DFT results

DFT (r2SCAN) predicts that CoSn2 (Cmce) has a mean atomic volume of 18.8 Å³ per atom. Measurements on CoSn2 (I4/mcm) find a volume of 18.42 Å³/atom (diffraction).
r2SCAN+U gives FeInIrO$_6$ (No. 163) a magnetic moment per atom of 0.00 μB/atom.
r2SCAN+rVV10 gives BiHgCl$_3$ (No. 2) an avg. Bader vol. (Bi) of 22.4 Å3, an avg. Bader vol. (Hg) of 28.2 Å3 and an avg. Bader vol. (Cl) of 27.8 Å3.
DFT (r2SCAN) gives Mg2ZrS4 (Cmcm) an effective mass of electrons of 0.39 m0.